Simulation summary

evGW0@PBEsol gives CaHF [#59] a calculated smallest direct gap of 5.477 eV and a median energy of the optical transitions of 12.53 eV.

rev-vdW-DF2 predicts that CuSiS2Se [#12] (under biaxial strain of +2.4% in the (001) plane) has a density of states within about 0.2 eV of the Fermi level of 0.611 states/eV per atom, an energy relative to the unstrained cell of 5.794 meV/atom and a mean in-plane stress, positive in tension of 1.837 GPa.

evGW@r2SCAN gives C10H10Cl2ZnN6O2 [#2] a calculated smallest direct gap of 6.366 eV.

Experiment gives PuSi (Pnma) a saturation moment per atom of 0.165 μB (saturation magnetisation). GAM gives PuSi [#216] (remark: not the ground state) a net moment of 2.77 μB/atom.

TPSS predicts that Au2AlBO4 [#82] (lattice fixed to that of Ag2AlBO4) has a density of states within about 0.2 eV of the Fermi level of 0.471 states/eV per atom.

DFT (r2SCAN) gives Hf3TiO8 [R-3m] (at 16 GPa) a volume of 9.8 Å³/atom.

DFT (r2SCAN) gives MgCdHg2Se4 [#121] ((110)-plane biaxial strain: +3%, cell clamped out of plane) an energy relative to the unstrained cell of 16.53 meV/atom and a mean in-plane stress, positive in tension of 2.983 GPa.

MACE-MPA-0 (machine-learned potential) gives Cu2In2SnSb [#160] a bulk modulus of 55 GPa.